First-principles data

Calculations on CdMgBr2I2 (Pmm2) with PBE+D3(BJ)+SOC yield an enthalpy of formation of -1.2 eV atom⁻¹.

Calculations on GaAl2As3 (P3m1) with GW (G₀W₀@PBE) yield a computed direct gap Eg,dir of 1.454 eV.

Calculations on MnFe2Pd4Ni5 (P4mm) (-1.2% isotropic strain within the (110) plane) with PBEsol yield an εzz (z normal to the (110) plane) of 1.016 %.

Calculations on B20 RuGe with PBEsol yield a lowest ω_opt(Γ) (< 0 if imaginary) of 116.7 1/cm.

With PBEsol, we obtain for AuZn2 (I4/mmm) (+0.75% uniaxial strain along [110]) a ⟨ε⊥⟩ of -0.214 %.

Calculations on Ge2As2Te5 (P-3m1) (uniaxial strain ε = +3% along [11-20]) with LDA (remark: doubtful: the gap is so narrow that the bands may be inverted) yield a direction-averaged hole mass mh (harmonic mean) of 0.102 m_e.

Calculations on CoRu (R-3m) with r2SCAN+rVV10 (remark: not the ground state) yield a net magnetic moment μ of 1.2 Bohr magnetons per atom.

Calculations on In2S3 (R-3m) (-0.75% biaxial strain in the (0001) plane) with LDA yield a total energy per atom referenced to zero strain of 1.141 meV atom⁻¹ and an average in-plane stress (tensile positive) of -1.164 GPa.

Calculations on wolframite-type ScTaO4 (P2/c) with PBEsol yield a relative total energy (P-4m2 phase taken as zero) of -119.3 meV atom⁻¹.

Calculations on CdZn2SeTe2 (P3m1) with r2SCAN yield a computed band gap Eg of 0.6 eV.

Calculations on copper(II) metasilicate (CuSiO3) (Pmn21) (1 GPa) with PBE+D3(BJ) (remark: doubtful) yield a unit-cell edge length b of 4.380 Å.

Calculations on GeSn5N8 (Pm) with HSE03 yield a computed band gap Eg of 1.1 eV.

With PBEsol, we obtain for WMoO6 (P21) (remark: without LO-TO splitting) a highest optical phonon frequency at Γ of 1014 1/cm.

With PBE, we obtain for ZnAl (Cm) (+0.5% biaxial strain in the (001) plane) a largest Zn–ligand distance in the first coordination shell of 2.852 Å and an εzz (z normal to the (001) plane) of -0.846 %.

With MACE-MPA-0 (machine-learned potential), we obtain for HfTi2SiO8 (C2/m) (+1% isotropic strain within the (001) plane) a total energy per atom referenced to zero strain of 2.229 meV atom⁻¹ and an average in-plane stress (tensile positive) of 3.434 GPa.

With HSE06@PBE, we obtain for CSi3O8 (Fmm2) a computed direct gap Eg,dir of 7.101 eV.

With PBEsol, we obtain for In3AlO6 (R3) (-2.4% isotropic strain within the (0001) plane) (remark: without LO-TO splitting) a highest optical phonon frequency at Γ of 657 1/cm.

With PBEsol, we obtain for GeSi3 (Pmn21) (-1.5% isotropic strain within the (001) plane) (remark: doubtful: the k-points may have missed a band edge, or a crossing of bands) an average electron effective mass of 0.42 m_e.

With optB88-vdW, we obtain for WS3 (Pm-3m) a near-Fermi-level density of states (DOS, window half-width ≈ 0.2 eV) of 0.655 states/eV per atom and an average Fermi velocity of 5.091 10⁵ m/s.

With PET-OMat-S (machine-learned potential), we obtain for rutile hafnium(IV) oxide (-3% isotropic strain within the (001) plane) a lowest ω_opt(Γ) (< 0 if imaginary) of 67.65 1/cm.

With SCAN, we obtain for trimagnesium diarsenide (Mg3As2) (Pn-3m) (+0.8% isotropic strain within the (001) plane) a total energy per atom referenced to zero strain of 0.977 meV atom⁻¹ and an average in-plane stress (tensile positive) of 0.883 GPa.

Calculations on molybdic anhydride (MoO3) (Cmcm) ([100], [001] shear strain component = +3.6%) with r2SCAN yield a computed band gap Eg of 0.3 eV. Experimentally, unstrained MoO3 (Pnma) has a band gap of 2.8 eV (powder, diffuse reflectance).

With PBE, we obtain for lead(II) titanate (PbTiO3) (Pm-3m) (fixed CaTiO3 cell) an average nearest-neighbour interatomic distance of 2.100 Å and a Pb-site bond length averaged over the 12 nearest neighbours of 2.742 Å.

With LDA, we obtain for CdSnO2 (P4mm) a cell volume per atom of 16 A^3/atom.